Computed values

formula	symmetry	case	method	remark	result	experimental value
Sr3CaSi8	R32, no. 155	-	DFT (PBEsol)	-	volume per atom 22.6 Å³ per atom	-
double perovskite MgLa2ZrO6	-	+0.75% uniaxial strain along [100]	DFT (PBEsol)	-	volume per atom 13.1 Å³ per atom	-
BaFe2ZrO6	P4/mmm	-	PET-OMat-S (machine-learned potential)	without LO-TO splitting	ω_max(Γ) 773 cm^-1	-
Cd7Sn	P4/mmm, no. 123	-	r2SCAN meta-GGA	-	volume per atom 22.6 Å³ per atom	-
Sn4SeTe3	P4/mmm, no. 123	on the lattice of Ge4SeTe3	LAK	-	electronic density of states near the Fermi level (within about 0.2 eV) 0.171 states/eV per atom	-
KCoF3 (potassium cobalt trifluoride)	P4/mmm, no. 123	-3% uniaxial strain along [100]	SevenNet-l3i5 (machine-learned potential)	-	ΔE vs. the undeformed cell 4.197 meV/atom; σ_uniaxial (tensile > 0) -3.376 GPa	-
NbW3	Fm-3m	-	DFT (PBE)	-	electronic density of states near the Fermi level (within about 0.2 eV) 0.415 states/eV per atom; mean carrier speed at the Fermi energy 7.594 10⁵ m/s; G_Hill 117.6 GPa; isotropic Young's modulus in the Voigt–Reuss–Hill (VRH) scheme 308.4 GPa; elastic stiffness c11 463.8 GPa; elastic stiffness c12 175.6 GPa	-
hcp nickel	P63/mmc, no. 194	-	PW91	-	electronic density of states near the Fermi level (within about 0.2 eV) 2.069 states/eV per atom; spin polarization near the Fermi level -83.20 %; largest on-site spin moment 0.654 μB	Ni (Fm-3m): ordered moment = 0.62 μB (for Ni, neutron scattering)